According to GGA-PBEsol, HgMnSSe [Cm] (+1.5% biaxial strain in the (001) plane) has a net magnetic moment of 0.00 μB/atom. According to WC, VHf2Sc [Pmm2] has a net magnetic moment of 0.23 μB/atom. According to GGA-PBE, CrKSe2 [R-3m] (+0.5% (0001) biaxial strain) has a net magnetic moment of 0.75 μB/atom. Experiment gives unstrained CrKSe2 (R-3m) a saturation moment per atom of 0.6825 μB (in a saturating field, 2 K, vibrating-sample magnetometry). At the r²SCAN level, Ni3TlF7 [Imma] shows a net magnetic moment of 0.00 μB/atom. At the GGA-PBE level, Ni3Pd2PtFe2 [Pmm2] (at the lattice parameters of Fe2CoPd2Ni3) shows a net magnetic moment of 1.13 μB/atom. According to GGA-PBEsol, brunogeierite (GeFe2O4) (FM spin arrangement) has a net magnetic moment of 1.14 μB/atom. According to HSE, WVS4 [P-6m2] has a net magnetic moment of 0.17 μB/atom. At the GGA-PBEsol level, an ultrathin sheet of vanadyl molybdate (VMoO5) (uniaxially strained in-plane by +1%, normal to a shortest lattice vector) (remark: doubtful) shows a net magnetic moment of 0.08 μB/atom. At the GGA-PBEsol level, FeNi [Pm-3m] shows a net magnetic moment of 1.74 μB/atom. Experiment gives Fe0.5Ni0.5 (alloy, Fm-3m) a saturation moment per atom of 1.65 μB (magnetisation). At the r²SCAN level, Sn3VS7Se [P3m1] (-2% (0001) biaxial strain) shows a net magnetic moment of 0.09 μB/atom. According to GGA-PBE, rutile NiF2 [P42/mnm] (remark: not the ground state) has a net magnetic moment of 0.00 μB/atom. According to GGA-PBE, VNb2WO8 [Pmmm] has a net magnetic moment of 0.19 μB/atom. According to GGA-PBE, B2 FeCo has a net magnetic moment of 2.25 μB/atom. Experiment gives FeCo (Pm-3m) a saturation moment per atom of 2.4 μB (nearly complete atomic order). According to r²SCAN, NiSrCO4 [Ccc2] has a net magnetic moment of 0.00 μB/atom. According to GGA-PBEsol, Ni4PtFeMn2 [Pmm2] (+1.5% (010) biaxial strain) has a net magnetic moment of 1.27 μB/atom. At the PBE+U level, Na3IrNi2O6 [C2/m] shows a net magnetic moment of 0.00 μB/atom.